Q: What does r²SCAN+D3(BJ) give for C substituting for N (next to 4 Sc and 2 Y) in Y2Sc5AlN8 (C2/m) (1 in 16) (remark: doubtful: it includes the strain energy of another functional's geometry)?
A: The substitutional energy is 4.2 eV.

When Ni2Mo3O8 (P63mc) is measured, the ordered moment is 1.47 μB (hexagonal, polar honeycomb M2Mo3O8 type, single crystal, for Ni, 2 K, single-crystal neutron diffraction).
Task: estimate the SOGGA11 result for Ni2Mo3O8 (P63mc).
Answer: largest atomic spin magnetic moment 1.574 μB

Task: estimate the HISS result for the ordered Cd0.75Zn0.25S0.75Te0.25(010) surface (Cm) (4.1 Å thin film).
Answer: electron affinity (EA) 3.1 eV

Task: estimate the LAK result for Ca2Pd3Zn (R-3m).
Answer: near-Fermi-level density of states (DOS, window half-width ≈ 0.4 eV) 0.329 states/eV per atom

Q: What does rev-vdW-DF2 give for the TiTaMoAl(110) surface (P4mm) (9.2 Å thin film)?
A: The near-Fermi-level density of states (DOS, window half-width ≈ 0.2 eV) is 0.834 states/eV per atom.

Task: estimate the r2SCAN meta-GGA result for substitutional indium on the germanium site (In_Ge) in orthorhombic MgGeN2 (1 out of 8).
Answer: cell length a 5.561 angstrom, lattice parameter b 6.651 angstrom, c lattice constant 5.216 angstrom, average distance from the dopant site to its 4 nearest neighbors 2.108 angstrom and relative change in mean atomic volume 2.744 %

Q: What does optB88-vdW give for the (100) surface of ZrIrP (Pnma) (9.7 Å film) (remark: doubtful: it includes the strain energy of another functional's geometry)?
A: The γ_surf is 2.8 J/m2.

Q: What does PBEsol+SOC give for HoAu2 (I4/mmm) (remark: doubtful)?
A: The near-Fermi-level density of states (DOS, window half-width ≈ 0.2 eV) is 1.381 states/eV per atom.

Q: What does DFT (PBEsol) give for Ti2V11 (R-3m)?
A: The near-Fermi-level density of states (DOS, window half-width ≈ 0.4 eV) is 1.269 states/eV per atom.

Q: What does DFT (PBEsol) give for a neutral selenium vacancy defect (Vac_Se) (site 3 of 3) in ordered ZnS0.25Se0.75 (Cm) (supercell size: 32 atoms, reference: pure elements)?
A: The defect formation enthalpy ΔH_f is 3.5 eV.

Task: estimate the TASK result for CaMgY2O8 (Cm) (remark: doubtful: the average over energy may be far from the value at the Fermi level itself, and can even change the other way).
Answer: near-Fermi-level density of states (DOS, window half-width ≈ 0.4 eV) 0.787 states/eV per atom

Q: What does HSE06 hybrid DFT give for substitutional bismuth on the tellurium site (Bi_Te) (site 3 of 4) in TiMo3Te8 (Pmm2) (1 out of 16) (remark: doubtful: it includes the strain energy of another functional's geometry)?
A: The substitutional energy is 1.2 eV.

Q: What does HSE12 give for the HfNi2Te3(110) surface (C2/m) (11.2 Å thin film)?
A: The near-Fermi-level density of states (DOS, window half-width ≈ 0.2 eV) is 0.194 states/eV per atom.

When PbSO3 (phase not stated) is measured, the formation enthalpy is -669.9 kJ/mol (298 K).
Q: What does DFT (PBEsol) give for PbSO3 (P21/m)?
A: The heat of formation is -1.4 eV per atom.

Q: What does DFT (PBEsol) give for the Mn4NiAuN2(11-20) surface (P-6m2) (5.6 Å thin film)?
A: The near-Fermi-level density of states (DOS, window half-width ≈ 0.2 eV) is 0.827 states/eV per atom, the spin polarisation in the vicinity of the Fermi level is -22.10 % and the largest atomic spin magnetic moment is 2.707 μB.

Q: What does r2SCAN meta-GGA give for Hf substituting for Ta in TaPdCu4 (F-43m) (1 in 4)?
A: The cell length a is 6.768 angstrom, the average distance from the dopant site to its 16 nearest neighbors is 2.858 angstrom and the relative change in mean atomic volume is 0.973 %.

Task: estimate the r²SCAN+SOC result for the NbW4(110) surface (C2/m) (4.2 Å thin film).
Answer: γ_surf 3.6 J/m2

Q: What does r2SCAN meta-GGA give for the ordered Sr0.8Ca0.2O(001) surface (I4/m) (5.1 Å thin film)?
A: The γ_surf is 0.6 J/m2.

Task: estimate the DFT (PBEsol) result for a neutral Sb vacancy (8-fold site) in SrZnSb2 (P4/nmm) (32-atom cell).
Answer: near-Fermi-level density of states (DOS, window half-width ≈ 0.4 eV) 0.271 states/eV per atom

Q: What does DFT (PBEsol) give for substitutional fluorine on the oxygen site (F_O) in Zr4C3O (Cmmm) (1 out of 4)?
A: The near-Fermi-level density of states (DOS, window half-width ≈ 0.4 eV) is 0.260 states/eV per atom.

Task: estimate the DFT (PBEsol) result for ordered FeCo2Si0.75Ge0.25 (Pm-3m).
Answer: crystallographic density D_x 8.184 g/cm^3, mean nearest-neighbour distance 2.398 angstrom, cell length a 5.570 angstrom, average bond length from Ge to its 8 closest atoms 2.439 angstrom and average bond length from Si to its 8 closest atoms 2.403 angstrom

Q: What does DFT-LDA give for CuNiO2 (I4122) (remark: doubtful: it includes the strain energy of another functional's geometry)?
A: The mixing energy relative to CuO and NiO in the P42/mmc structure is 9.094 meV/atom.

When CdTe (F-43m) is measured, the ionisation energy is 5.72 eV.
Task: estimate the HSE06 hybrid DFT result for the CdTe(001) surface (Pnma) (11.5 Å thin film).
Answer: E_vac − E_VBM 5.8 eV

Q: What does PET-OMat-S+D3(BJ) (machine-learned potential) give for P8Se11S (P1) (remark: doubtful: it relaxed to a cell whose proportions differ from the given one's by over 8%)?
A: The volume is 24 Å^3/atom.